First-principles data

indium titanium chloride (In2TiCl6) (#164); r2SCAN+rVV10; mean atomic volume: 25.2 Å³ per atom
Al3 B5 N5 P3 (#156); r2SCAN+D3(BJ); mean atomic volume: 10.5 Å³ per atom
Ag4CuIn5 (P3m1); r2SCAN meta-GGA; mean atomic volume: 20.3 Å³ per atom
Be3 Mg1 S3 Se1 (#25); r2SCAN meta-GGA; mean atomic volume: 17.0 Å³ per atom
ilmenite-type MgSiO3, -3% [1-100] uniaxial strain; r2SCAN meta-GGA; mean atomic volume: 8.6 Å³ per atom; vs measured: unstrained MgSiO3 (R-3): volume 8.75 Å³/atom (diffraction)
Ti-V-W compound TiV4W (#216); HSE06 hybrid DFT; mean atomic volume: 14.1 Å³ per atom
cobalt gallium selenide (Co2Ga2Se5) (#164); optB88-vdW; mean atomic volume: 21.6 Å³ per atom
Al4 As1 B2 N4 P1 (#8); DFT (PBEsol); mean atomic volume: 11.4 Å³ per atom
scandium bismuth selenide (Sc4Bi3Se) (#221), ordered Immm structure with 50% unlike-atom pairs; SevenNet-0 (machine-learned potential); mean atomic volume: 25.8 Å³ per atom
lithium cadmium indium selenide (LiCdInSe3) (#8); HSE06 hybrid DFT; mean atomic volume: 27.2 Å³ per atom
AlHf2NbO8 (I-4m2), -2.4% biaxial strain in the (001) plane; HSE06 hybrid DFT; mean atomic volume: 11.6 Å³ per atom
Hg4 S1 Se2 Te1 (#160), biaxially strained by -1.5% in the (10-10) plane; DFT (PBEsol); mean atomic volume: 29.1 Å³ per atom
Bi2 Sc2 Se1 Te1 (#99), biaxially strained by +2% in the (100) plane; HSE06 hybrid DFT; mean atomic volume: 26.5 Å³ per atom
SnSbAs2 (R3m); rVV10; mean atomic volume: 27.7 Å³ per atom
titanium tungsten chromium nitride (TiW2CrN2) (#99); MACE-MPA-0 (machine-learned potential); mean atomic volume: 11.2 Å³ per atom
C2 N1 O1 Zr4 (#166); r2SCAN meta-GGA; mean atomic volume: 12.6 Å³ per atom
VMn2GaO6 (R3); DFT (PBEsol); mean atomic volume: 10.0 Å³ per atom
Sc4AsSe3 (Cmmm), +3% uniaxial strain along [010]; DFT (PBEsol); mean atomic volume: 20.2 Å³ per atom
Mg-Pt-Al compound MgPt2Al (#123), -0.5% [001] uniaxial strain; r2SCAN meta-GGA; mean atomic volume: 14.9 Å³ per atom
Ag3 Sc3 Se4 Te2 (#12); r2SCAN meta-GGA; mean atomic volume: 23.4 Å³ per atom
Nb3Al2 (P4/mbm), at 10 GPa; PET-MAD-S 1.6 (machine-learned potential); mean atomic volume: 16.1 Å³ per atom
titanium nitride (Ti4N) (#64); DFT (PBEsol); mean atomic volume: 14.3 Å³ per atom
scandium copper antimonide (ScCu4Sb2) (#136); r2SCAN meta-GGA; mean atomic volume: 16.9 Å³ per atom
Nb3GeO6 (P6322), -0.8% biaxial strain in the (0001) plane; r2SCAN meta-GGA; mean atomic volume: 13.0 Å³ per atom